DFT results

- Hf2NI2 (space group P-3c1): r²SCAN+rVV10 volume 22.3 Å³ per atom
- GaSCl (space group P3c1): r²SCAN+D4 volume 24.3 Å³ per atom
- Pt7Y5Se2 (space group I4/mmm): r²SCAN volume 20.4 Å³ per atom
- Pd4Sb (space group C2/m): r²SCAN volume 16.1 Å³ per atom
- Hf2Sb (space group P63/mmc): r²SCAN volume 21.4 Å³ per atom
- V3Ca5O13 (space group P63/m): HSE volume 14.0 Å³ per atom
- HfCs2Te3 (space group P21/c): r²SCAN+rVV10 volume 40.6 Å³ per atom
- Mo6NpS8 (space group R-3): r²SCAN volume 18.4 Å³ per atom
- 2H-vanadium ditelluride: r²SCAN+rVV10 volume 26.0 Å³ per atom [measured: VTe2 (C2/m): volume = 24.47 Å³/atom (diffraction)]
- Sn4TiZr3O12 (space group R-3): r²SCAN volume 17.7 Å³ per atom
- Fe6GeSi (space group P-6m2): r²SCAN volume 11.8 Å³ per atom
- TiSi2O6 (space group Pbcn): HSE volume 11.5 Å³ per atom
- Ga5CoU (space group P4/mmm): r²SCAN volume 17.1 Å³ per atom [measured: volume = 17.21 Å³/atom (diffraction)]
- Au4Nb2Ta7C6 (space group P2/m): r²SCAN volume 13.9 Å³ per atom
- CeGeAsO6 (space group P312): r²SCAN volume 12.1 Å³ per atom
- Sr10Ca2Al14O32Te (space group I-4): r²SCAN volume 15.8 Å³ per atom
- TiTa4N5 (space group P63/mmc): r²SCAN volume 10.5 Å³ per atom
- Mn2USi2 (space group I4/mmm): r²SCAN volume 16.6 Å³ per atom [measured: volume = 15.75 Å³/atom (diffraction)]
- CsRbNi18In16Sb4 (space group R3m): r²SCAN+rVV10 volume 18.9 Å³ per atom
- LuTlO2 (space group R-3m): r²SCAN volume 16.2 Å³ per atom
- Ti6Mo2N9 (space group Immm): r²SCAN volume 10.0 Å³ per atom
- MgLi6Na6O7 (space group R-3): r²SCAN+rVV10 volume 11.3 Å³ per atom
- RbZr2Ir3Pd2Al2As2 (space group P-3m1): r²SCAN volume 18.9 Å³ per atom
- GaInCs2F6 (space group R-3m): r²SCAN+rVV10 volume 20.1 Å³ per atom